Simulation summary

According to PBE, IrHfAs (P63mc) has a magnetic moment per atom of 0.0 Bohr magnetons per atom.
At the r2SCAN level, TlKO (Cm) shows a density ρ of 5.99 g/cm³, a formation energy ΔE_cp relative to the most competing phases of 32 meV per atom and an atomization energy per atom of 3.00 eV per atom.
At the r2SCAN+rVV10 level, Bi6Li5 (Immm) shows a ΔE_f of -0.3 eV per atom.
At the r2SCAN+rVV10 level, HgMgNa2P (P4/nmm) shows an energy width ΔE of the transparent range above the lowest plasmon resonance of 0.03 eV, a width of the hyperbolic energy window of 1.19 eV, a chroma C* of 16, a L* colour parameter of 69, an a* value of -16 and a CIE 1976 colour parameter b* of 0.00.
According to PBEsol, InAuMg (F-43m) (wavelength: 633, thickness: 10) has a CIE 1976 colour parameter b* of 31, a chroma C* of 31, a solar absorptance α_s (flat surface) of 23 %, a visible light transmittance of a 10 nm thick film of 56 % and a width of the hyperbolic energy window of 0.00 eV.
According to an independent-particle absorption spectrum (r2SCAN+rVV10, shifted to HSE06's gap), Y6Cu3I25 (Cm) (gap: HSE06, wavelength: 589, thickness: 500) has a calculated optical absorption edge minus bandgap of 0.36 eV, a RI at 589 nm of 2.31 and a birefringence at 589 nm of 0.358.
At the r2SCAN+rVV10 level, Pt3K2Te4 (Fmmm) shows an effective hole mass m_h* along the direction of largest mass of 1.71 m₀, a splitting between the top two valence bands at the VBM of 0.70 eV, a minimum interband spacing to the next-higher band over near-edge electron states of 0.80 eV, a minimum energy spacing between the highest and second-highest valence bands near the band edge of 0.53 eV and a mean effective mass m* of the heavier charge carrier of 0.53 m₀.
According to rev-vdW-DF2, copper tungsten selenide (I-42m) has a density ρ of 6.28 g/cm³ and a formation energy ΔE_cp relative to the most competing phases of 21 meV per atom.
According to PBEsol, Ba3RaN (Cmcm) has a density ρ of 4.41 g/cm³ and a DOS at E_F of 1.36 per eV per atom.
At the r2SCAN level, MgBe2V2O8 (P-3) shows a magnetic moment per atom of 0.0 Bohr magnetons per atom.
According to r2SCAN, Sc2Hg4O5 (C2/m) has a magnetic moment per atom of 0.0 Bohr magnetons per atom.
According to r2SCAN+rVV10, CuNa2Sb (Cmcm) has a magnetic moment per atom of 0.0 Bohr magnetons per atom.
According to r2SCAN, CsSiH3 (R3m) has a calculated band gap E_g of 2.7 eV.
At the r2SCAN level, Be2AuTa2 (Immm) shows a magnetic moment per atom of 0.0 Bohr magnetons per atom.
According to PBEsol, La2MgZrO6 (P21/c) has an atomic volume of 13 Å^3/atom.
At the r2SCAN level, NiFeP2S2 (P21/c) shows an atomic volume of 13 Å^3/atom.
At the r2SCAN+rVV10 level, NiTiNa2H6 (P4mm) shows a lowest plasma energy E_p over electric-field directions of 0.21 eV, a solar absorptance α_s (flat surface) of 64 %, a quasi-static Q_LSPR (−ε_1/ε_2) at 1064 nm of 0.00, a reflectivity at 1064 nm of 34 %, a luminous transmittance in daylight (10 nm film) of 51 % and a polarization contrast in reflectance at 1064 nm of 4 points.
According to r2SCAN, IrTa (I41/amd) has an atomic volume of 16 Å^3/atom. In experiments on IrTa (Pmma), the volume is 15.47 Å³/atom (diffraction).
According to PBE with spin-orbit coupling, by independent particles and with the shift to HSE06's gap, at long wavelengths, NaAgAs2S4 (P1) (gap: HSE06, wavelength: 589, thickness: 500) has a zero-frequency IPA refractive index n(0) including spin–orbit interaction of 2.94 and a zero-frequency IPA birefringence including spin–orbit interaction of 0.732.
According to r2SCAN+rVV10, averaged at 300 K, InBa2SbSe5 (Cmc21) has an average effective mass of holes of 0.68 m₀.
According to r2SCAN+rVV10, NiAs-type rhodium monotelluride has a calculated band gap E_g of 0.0 eV.
At the r2SCAN level, Co2LuGe2 (I4/mmm) shows an atomic volume of 15 Å^3/atom.
At the r2SCAN+rVV10 level, LiK5O2S (P4/mmm) shows a density ρ of 1.90 g/cm³, a formation energy ΔE_cp relative to the most competing phases of 39 meV per atom and an atomization energy per atom of 2.99 eV per atom.
According to a calculation of effective masses (r2SCAN on HSE06+D3's structure, without spin-orbit coupling), MoSeS (P-6m2) has an effective hole mass m_h* along the direction of smallest mass of 0.62 m₀, an effective hole mass m_h* along the direction of largest mass of 1.18 m₀, a splitting between the top two valence bands at the VBM of 0.99 eV, a minimum interband spacing to the next-higher band over near-edge electron states of 0.73 eV and a minimum energy spacing between the highest and second-highest valence bands near the band edge of 0.39 eV.